DFT results

compound  space group  case  method  remark  result  experiment
cubic CdLa<sub>3</sub>O  Pm-3m  -  HSE12s  doubtful  DOS within ~0.2 eV of E<sub>F</sub> 0.570 states/eV per atom  -
Ir3Ga2B  Pmm2  -  HSE  -  DOS within ~0.2 eV of E<sub>F</sub> 0.195 states/eV per atom  -
trigonal AlCo<sub>2</sub>Ge<sub>2</sub>  P-3m1  -  OFR2  -  DOS within ~0.2 eV of E<sub>F</sub> 0.378 states/eV per atom  -
trigonal PtSe<sub>3</sub>TeZr  P3m1  -  r2SCAN+rVV10  -  DOS within ~0.2 eV of E<sub>F</sub> 0.140 states/eV per atom  -
orthorhombic AlCdGaSc  Pmmm  at the lattice parameters of ScZnGaAl  MS-PBEl  -  DOS within ~0.2 eV of E<sub>F</sub> 0.289 states/eV per atom; Fermi-surface average of v<sub>F</sub> 8.013 10⁵ m/s  -
D022 Al<sub>3</sub>Ta  I4/mmm  biaxial ε<sub>∥</sub> = -1%, (100) plane  HSE  -  DOS within ~0.2 eV of E<sub>F</sub> 0.103 states/eV per atom; E<sub>strain</sub> 3.024 meV/atom; average in-plane normal stress (+ tensile, − compressive) -3.179 GPa  -
orthorhombic AlAsBSb  Pmm2  +3% uniaxial deformation along [001]  r²SCAN  -  DOS within ~0.2 eV of E<sub>F</sub> 0.052 states/eV per atom; E<sub>strain</sub> 7.723 meV/atom; stress along the uniaxial loading direction (positive for tension) 4.005 GPa  -
Sc2VAlN  P4/mmm  -  GGA-PBEsol  -  DOS within ~0.2 eV of E<sub>F</sub> 0.588 states/eV per atom; spin polarisation in the vicinity of the Fermi level -25.47 %; G<sub>Hill</sub> 92.50 GPa; aggregate Young's modulus Y (VRH) 226.1 GPa; C11 266.6 GPa; C12 28.58 GPa  -
rhombohedral GeHfS<sub>2</sub>  R-3m  at the lattice parameters of HfSnS<sub>2</sub>  LDA  -  DOS within ~0.2 eV of E<sub>F</sub> 0.423 states/eV per atom; Fermi-surface average of v<sub>F</sub> 6.785 10⁵ m/s  -
antiperovskite AlCLu<sub>3</sub>  -  -  r²SCAN  -  DOS within ~0.2 eV of E<sub>F</sub> 0.116 states/eV per atom  -
VMoN  Imma  -  r²SCAN  -  DOS within ~0.2 eV of E<sub>F</sub> 0.457 states/eV per atom; ħω_p (directional average) 3.374 eV; mean ρ<sub>0</sub> × λ over crystal directions 16.57 10⁻¹⁶ Ω m²  -
tetragonal CGe<sub>2</sub>Pb<sub>2</sub>Sn  I-4m2  [001]–[110] shear strain: +3.6%  r2SCAN+rVV10  -  DOS within ~0.2 eV of E<sub>F</sub> 0.231 states/eV per atom; E<sub>strain</sub> 3.785 meV/atom; shear stress τ 1.291 GPa  -
La2BiO2  I4/mmm  +0.8% biaxial strain in the (001) plane  v2-sregTM  -  DOS within ~0.2 eV of E<sub>F</sub> 0.164 states/eV per atom  -
monoclinic CdSnTe<sub>4</sub>Zn<sub>2</sub>  C2/m  biaxial ε<sub>∥</sub> = +2%, (010) plane  r²SCAN  -  DOS within ~0.2 eV of E<sub>F</sub> 0.145 states/eV per atom; E<sub>strain</sub> 5.900 meV/atom; average in-plane normal stress (+ tensile, − compressive) 1.740 GPa  -
tetragonal CoLuSi  P4/nmm  -  SOGGA  -  DOS within ~0.2 eV of E<sub>F</sub> 0.765 states/eV per atom  -
orthorhombic B<sub>2</sub>CoPt  Amm2  -  PBEsol+SOC  -  DOS within ~0.2 eV of E<sub>F</sub> 0.437 states/eV per atom  -
cubic CaFeO3  Pm-3m  on the lattice of SrFeO3  HSE12  -  DOS within ~0.2 eV of E<sub>F</sub> 0.072 states/eV per atom; spin polarisation in the vicinity of the Fermi level 100 %; max. atomic spin moment m<sub>s</sub> 3.754 μ_B  CaFeO3 (Pnma): ordered moment = 3.5 μB (for Fe, the larger of two Fe moments, in a spiral model, at 15 K, by neutron diffraction, on a powder)
tetragonal NiPtZnZr  I-4m2  -  optB88-vdW  -  DOS within ~0.2 eV of E<sub>F</sub> 0.644 states/eV per atom; Fermi-surface average of v<sub>F</sub> 4.557 10⁵ m/s  -
ZrTaMo2Ge2  P4mm  -  WC  -  DOS within ~0.2 eV of E<sub>F</sub> 0.701 states/eV per atom  -
hexagonal C<sub>2</sub>GaNiV<sub>4</sub>  P-6m2  -  HSE12s  -  DOS within ~0.2 eV of E<sub>F</sub> 0.375 states/eV per atom  -
monoclinic FeNi<sub>2</sub>Te<sub>4</sub>  C2/m  -  LDA  -  DOS within ~0.2 eV of E<sub>F</sub> 0.827 states/eV per atom  -
rhombohedral Al<sub>4</sub>Ir  R-3m  -  optPBE-vdW  -  DOS within ~0.2 eV of E<sub>F</sub> 0.451 states/eV per atom  -
trigonal C<sub>2</sub>Sc<sub>3</sub>  P-3m1  -  GGA-PBEsol  -  DOS within ~0.2 eV of E<sub>F</sub> 0.488 states/eV per atom; ħω_p (directional average) 1.862 eV; Drude ħω_p (ab-plane component) 2.248 eV; unscreened plasma frequency along c 0.547 eV; mean ρ<sub>0</sub> × λ over crystal directions 32.28 10⁻¹⁶ Ω m²; ρλ figure of merit for basal-plane transport 22.52 10⁻¹⁶ Ω m²  -
tetragonal RhSnSr  P4/nmm  +1% uniaxial deformation along [110]  r²SCAN  -  DOS within ~0.2 eV of E<sub>F</sub> 0.817 states/eV per atom; E<sub>strain</sub> 0.575 meV/atom; stress along the uniaxial loading direction (positive for tension) 0.519 GPa  -